AlAsO₄ in I-4 by HSE06 -> a 5.161 Å, unit-cell edge length c 7.604 Å, density ρ 2.720 g/cm³, maximum first-shell bond length around oxygen 1.745 Å; vs lab value: AlAsO4 (alarsite, P3121): density = 3.32 g/cm³
CdZnHgSe₃ in Cc, under uniaxial strain of -2% in the [010] direction by HSE06 -> a 7.406 Å, b 12.51 Å, unit-cell edge length c 7.395 Å, density ρ 6.348 g/cm³, ⟨dNN⟩ 2.529 Å, shortest Zn–neighbor distance in the first coordination shell 2.462 Å
Co₂Ge in Fm-3m by PBEsol -> a 5.349 Å, density ρ 8.268 g/cm³, ⟨dNN⟩ 2.316 Å, average nearest-neighbor distance around Ge (CN = 8) 2.316 Å; vs lab value: Co2Ge (hexagonal, P63/mmc): density = 8.91 g/cm³
ScCsGeBr₆ in P312 by r2SCAN -> a 7.073 Å, unit-cell edge length c 8.181 Å, density ρ 3.419 g/cm³, ⟨dNN⟩ 2.784 Å, shortest Br–neighbor distance in the first coordination shell 2.661 Å, maximum first-shell bond length around bromine 2.798 Å
TiHf₂S₆ in P-3m1 by HSE06+D3 -> a 3.548 Å, unit-cell edge length c 17.88 Å, density ρ 5.088 g/cm³, ⟨dNN⟩ 2.493 Å, shortest Ti–neighbor distance in the first coordination shell 2.446 Å, maximum first-shell bond length around titanium 2.446 Å
PtCs₂F₄Cl₂ in I4/mmm, under uniaxial strain of -1% in the [001] direction by r2SCAN -> a 7.065 Å, unit-cell edge length c 8.226 Å, density ρ 4.917 g/cm³, ⟨dNN⟩ 2.331 Å, shortest Cl–neighbor distance in the first coordination shell 2.316 Å, maximum first-shell bond length around chlorine 2.316 Å
2H-CuScO₂ in P6₃/mmc, pressure: 7.5 GPa by r2SCAN -> a 3.157 Å, unit-cell edge length c 11.33 Å, density ρ 4.771 g/cm³, ⟨dNN⟩ 1.879 Å, shortest Sc–neighbor distance in the first coordination shell 2.091 Å, maximum first-shell bond length around scandium 2.091 Å; vs lab value: CuScO2 (P63/mmc) at ambient pressure: a = 3.216, c = 11.407 Å (100 K, diffraction)
orthorhombic AlAgO₂, under uniaxial strain of +3% in the [001] direction by r2SCAN -> a 5.346 Å, b 6.872 Å, unit-cell edge length c 5.580 Å, density ρ 5.405 g/cm³, ⟨dNN⟩ 1.912 Å, shortest O–neighbor distance in the first coordination shell 1.763 Å; vs lab value: AlAgO2 (Pna21): a = 5.431, b = 6.98, c = 5.375 Å (diffraction, on the paper's own axes)
Al4AsSb3 in P-4m2 by r2SCAN -> a 4.287 Å, unit-cell edge length c 12.10 Å, density ρ 4.096 g/cm³, ⟨dNN⟩ 2.608 Å, shortest Sb–neighbor distance in the first coordination shell 2.655 Å, maximum first-shell bond length around antimony 2.659 Å
CdZn4S2Te3 in Cm by r2SCAN -> a 13.81 Å, b 4.198 Å, unit-cell edge length c 10.20 Å, density ρ 5.277 g/cm³, ⟨dNN⟩ 2.448 Å, conventional-cell β 119.1 degrees
Sn₂InNi₃ in Cmmm by r2SCAN -> a 5.285 Å, b 9.139 Å, unit-cell edge length c 4.224 Å, density ρ 8.600 g/cm³, ⟨dNN⟩ 2.611 Å, average nearest-neighbor distance around Ni (CN = 10) 2.626 Å
Cu2ZnSnS2Se2 in C2 by r2SCAN -> a 12.43 Å, b 5.536 Å, unit-cell edge length c 5.550 Å, density ρ 5.176 g/cm³, ⟨dNN⟩ 2.348 Å, conventional-cell β 116.4 degrees
Ge₂MnSe₄ in R-3m, pressure: 1 GPa by r²SCAN+rVV10 -> a 3.693 Å, unit-cell edge length c 38.06 Å, density ρ 5.719 g/cm³, ⟨dNN⟩ 2.549 Å, shortest Ge–neighbor distance in the first coordination shell 2.540 Å, maximum first-shell bond length around germanium 2.540 Å
B1 RbCl by r2SCAN -> a 6.614 Å, density ρ 2.776 g/cm³, ⟨dNN⟩ 3.307 Å, average nearest-neighbor distance around Cl (CN = 6) 3.307 Å; vs lab value: a = 6.581 Å (NaCl structure, 300 K), density = 2.818 g/cm³ (NaCl structure)
LiLa2AuO2Se2 in P-4m2, +0.8% biaxial strain in the (001) plane by r2SCAN -> a 4.157 Å, unit-cell edge length c 9.028 Å, density ρ 7.149 g/cm³, ⟨dNN⟩ 2.530 Å, shortest Li–neighbor distance in the first coordination shell 2.663 Å, maximum first-shell bond length around lithium 2.939 Å
ordered Sc₀.₆In₀.₄N in R-3m by r2SCAN -> a 3.243 Å, unit-cell edge length c 39.12 Å, density ρ 6.077 g/cm³, ⟨dNN⟩ 2.265 Å
plattnerite (PbO₂), ε_biax = +1% in the (110) plane by r2SCAN -> a 5.000 Å, unit-cell edge length c 3.439 Å, density ρ 9.240 g/cm³, ⟨dNN⟩ 2.175 Å, shortest O–neighbor distance in the first coordination shell 2.162 Å, maximum first-shell bond length around oxygen 2.199 Å; vs lab value: unstrained PbO2 (rutile, P42/mnm): a = 4.946, c = 3.379 Å; unstrained PbO2 (tetragonal, P42/mnm): density = 9375 kg/m³, or 9.375 g/cm³ (293 K)
YWN3 in Pmc21 by r2SCAN -> a 3.575 Å, b 5.961 Å, unit-cell edge length c 6.075 Å, density ρ 8.075 g/cm³, ⟨dNN⟩ 1.944 Å
Ga₂InN₃ in I-4m2, under uniaxial strain of +3% in the [001] direction by r2SCAN -> a 3.255 Å, unit-cell edge length c 14.54 Å, density ρ 6.388 g/cm³, ⟨dNN⟩ 2.001 Å, shortest N–neighbor distance in the first coordination shell 1.970 Å, maximum first-shell bond length around nitrogen 2.147 Å
CsBrF₆ in R-3m, ε_biax = +0.75% in the (11-20) plane by HSE06 -> a 5.929 Å, unit-cell edge length c 16.27 Å, density ρ 3.308 g/cm³, ⟨dNN⟩ 2.048 Å, shortest Cs–neighbor distance in the first coordination shell 3.354 Å, maximum first-shell bond length around cesium 3.397 Å
α-CdSO₄, pressure: 4 GPa by r2SCAN -> a 6.564 Å, b 4.598 Å, unit-cell edge length c 4.635 Å, density ρ 4.949 g/cm³, ⟨dNN⟩ 1.597 Å, shortest S–neighbor distance in the first coordination shell 1.469 Å; vs lab value: CdSO4 (Pmn21): a = 6.558, b = 4.698, c = 4.719 Å (diffraction, on the paper's own axes); CdSO4 (Pmn21) at ambient pressure: density = 4.7 g/cm³ (288 K)
Sn₃Si₅GeC₃ in Cm by r2SCAN -> a 6.427 Å, b 11.13 Å, unit-cell edge length c 6.492 Å, density ρ 4.584 g/cm³, ⟨dNN⟩ 2.102 Å, conventional-cell β 109.3 degrees
Cs₃TeO₄Cl in P-43m by HSE06 -> a 6.524 Å, density ρ 3.742 g/cm³, ⟨dNN⟩ 2.462 Å
ordered Ga₀.₆Al₀.₄As₀.₂Sb₀.₈ in Imm2, under uniaxial strain of +0.75% in the [010] direction by HSE06 -> a 4.284 Å, b 4.321 Å, unit-cell edge length c 30.16 Å, density ρ 4.909 g/cm³, ⟨dNN⟩ 2.613 Å, shortest As–neighbor distance in the first coordination shell 2.523 Å
Cu₂OSe in Cc by r2SCAN (remark: doubtful: the cells may differ in a second way, such as a distortion that only some of them made, so their differences needn't come from the stated change) -> a 6.884 Å, b 6.886 Å, unit-cell edge length c 6.026 Å
ordered AlP₀.₅Sb₀.₅ in R3m by r2SCAN -> a 4.113 Å, unit-cell edge length c 20.27 Å, density ρ 3.467 g/cm³, ⟨dNN⟩ 2.452 Å, shortest P–neighbor distance in the first coordination shell 2.372 Å, maximum first-shell bond length around phosphorus 2.471 Å
HgNaSe in C2/m by r2SCAN -> a 7.328 Å, b 5.392 Å, unit-cell edge length c 8.704 Å, density ρ 5.851 g/cm³, ⟨dNN⟩ 2.633 Å, mean nearest-neighbour distance of Se 2.508 Å
ordered Ti₀.₂₅Zr₀.₇₅S₀.₂₅Se₁.₇₅ in P3m1, ε_biax = -0.5% in the (0001) plane by HSE06+D3 -> a 3.688 Å, unit-cell edge length c 24.95 Å, density ρ 5.122 g/cm³, ⟨dNN⟩ 2.624 Å, shortest Se–neighbor distance in the first coordination shell 2.574 Å, maximum first-shell bond length around selenium 2.679 Å
Ac₂SeSBr₂ in P-4m2 by r2SCAN -> a 5.196 Å, unit-cell edge length c 7.409 Å, density ρ 6.018 g/cm³, ⟨dNN⟩ 3.142 Å, shortest Br–neighbor distance in the first coordination shell 3.376 Å, maximum first-shell bond length around bromine 3.705 Å
InB₄NAs₄ in R3m by r2SCAN -> a 3.414 Å, unit-cell edge length c 42.16 Å, density ρ 5.521 g/cm³, ⟨dNN⟩ 1.974 Å
TaRuIrAl in Pmmm by PBEsol -> a 3.363 Å, b 4.131 Å, unit-cell edge length c 4.216 Å, density ρ 14.21 g/cm³, ⟨dNN⟩ 2.663 Å
AuRaSeF in P4/nmm, ε_biax = -1.5% in the (110) plane by HSE06 -> a 4.481 Å, unit-cell edge length c 9.288 Å, density ρ 9.283 g/cm³, ⟨dNN⟩ 2.742 Å, shortest Ra–neighbor distance in the first coordination shell 2.726 Å, maximum first-shell bond length around radium 2.726 Å